When Zr3MgYN5 (C2/m, No. 12) is calculated with DFT (PBEsol), the compression modulus is 212 GPa.
When Cu2SiS3 (Cmc21) is calculated with r2SCAN meta-GGA, the cell volume per atom is 17.4 Å³/atom.
When Bi5AgNi4 (Cmcm, No. 63) is calculated with rev-vdW-DF2, the formation energy from the elements is 0.01 eV per atom.
When In15PbO24 (P-1, No. 2) is calculated with HSE06 hybrid DFT, the cell volume per atom is 13.2 Å³/atom.
We ran r2SCAN meta-GGA on IrNi2 (Cmcm, No. 63) and found that its calculated bandgap energy is 0.00 eV.
When the (10-14) surface plane of PbBaTe2 (R-3m, No. 166) is calculated with r2SCAN+rVV10, the ionization potential is 4.66 eV.
When Zn2BaAs2 (P-3m1, No. 164) is calculated with r2SCAN meta-GGA, the formation energy from the elements is -0.78 eV per atom.
When Al2HgCu2Te5 (C222_1, No. 20) is calculated with r2SCAN+rVV10, the formation energy from the elements is -0.34 eV per atom.
We ran r2SCAN meta-GGA on a dilute solid solution of arsenic in Co3FeGe4 (R3, No. 146) and found that its enthalpy of solution of As is 0.34 eV, its ΔH_sol(As) at saturation is 0.65 eV, its volume change per As solute atom is 2.0 Å^3 and its heat of solution at saturation minus that from the element is 0.31 eV.
When Al2InP3 (Cmc2_1, No. 36) is calculated with HSE06 hybrid DFT, the calculated direct band gap is 2.73 eV.
When FeB (Cmcm) (double counting: fixed, kelvin: 600) is calculated with r2SCAN+DMFT at 600 K with a fixed double counting, paramagnetic, the DMFT gap in the paramagnetic phase is 0.0 eV. Measurements on FeB (Pnma) find a band gap of 0 eV (a metal, no gap).
We ran HSE06 hybrid DFT on PtCd7Hg8O16 (P2_1/c, No. 14) and found that its calculated bandgap energy is 1.29 eV.
When HgCuTi2 (P4mm, No. 99) is calculated with r2SCAN meta-GGA, the D_calc is 9.08 g/cc, the cohesive energy is 3.54 eV per atom and the density of states at the Fermi level is 0.573 per eV per atom.
When Al2MgO4 spinel is calculated with r2SCAN meta-GGA, the cell volume per atom is 9.4 Å³/atom. Measurements on Al2MgO4 (Fd-3m) find a volume of 9.87 Å³/atom (diffraction).
When Na3PO3S (R3c, No. 161) is calculated with r2SCAN meta-GGA, the modulus of rigidity (G) is 25 GPa and the Young's modulus of elasticity is 62 GPa.
We ran r2SCAN meta-GGA on Ta8Sc7N16 (R-3m, No. 166) and found that its cell volume per atom is 11.1 Å³/atom.
We ran r2SCANh on CrMn3Co4S8 (P-4, No. 81) and found that its total magnetic moment per atom is 0.44 μB per atom.
When MgIn5 (I4/mcm) is calculated with r2SCAN+rVV10, the cell volume per atom is 25.6 Å³/atom.
When the (10-11) surface plane of Au3Ag2Ba (P6/mmm, No. 191) (sites: 2) is calculated with RPA, on RPBE's structures (remark: relaxed again to an a axis 6% longer than its try's), the CO adsorption energy E_ads calculated within the random-phase approximation (RPA) is -0.09 eV.
We ran r2SCAN+U on SnCu16Sr7O24 (Pmm2, No. 25) and found that its modulus of rigidity (G) is 45 GPa and its Young's modulus of elasticity is 118 GPa.
When SbO5SF (P2_1/c, No. 14) is calculated with r2SCAN+rVV10, the DOS effective mass of electrons m_de is 0.65 m₀, the hole density-of-states effective mass is 5.11 m₀, the minimum interband spacing to the next-higher band over near-edge electron states is 0.63 eV, the smallest principal value of the conduction-band effective mass tensor is 0.43 m₀, the maximum directional electron effective mass is 0.89 m₀ and the energy separation between the CBM and the opposite-spin conduction band edge is 0.00 eV.
When the (01-11) surface of BaAl2Si2O8 (P-3) is calculated with r2SCAN meta-GGA, the surface formation energy is 0.92 J m-2.
When the (10-11) surface plane of Hf7Y6P14 (R-3, No. 148) is calculated with r2SCAN meta-GGA, the work function φ is 4.15 eV.
When SnZn2GeAs4 (I-4, No. 82) is calculated with DD-r2SCANH with spin-orbit coupling, the calculated bandgap energy is 0.70 eV.